Calculated properties

CrSe2 (P63/mmc), +2% biaxial strain in the (0001) plane by rVV10 -> calculated band gap 0.25 eV; vs lab value: CrSe2 (1H (trigonal prismatic) monolayer, P63/mmc): band gap 0.75 eV (monolayer, film, nanostructure, scanning tunneling spectroscopy)
Au3Zn (Pm-3m, No. 221) by PET-OMat-S (machine-learned potential) -> bulk modulus 125 GPa
theta-Al2O3 by GGA-PBEsol -> shortest distance from Al to another atom 1.762 Å
zinc-blende AlSb by GGA-PBE -> shear modulus (Hill average) 29.08 GPa, Young's modulus (Hill average) 73.03 GPa, elastic constant C11 77.14 GPa, elastic constant C12 36.20 GPa, elastic constant C44 36.79 GPa; vs lab value: shear modulus 33 GPa (polycrystal, 298 K), Young's modulus 79.4 GPa (zincblende, isotropic polycrystal average), C11 88.34 GPa (zinc blende, 296 K, ultrasound), C12 44.3 GPa (cubic ZnS structure), C44 40.76 GPa (zinc blende, 300 K)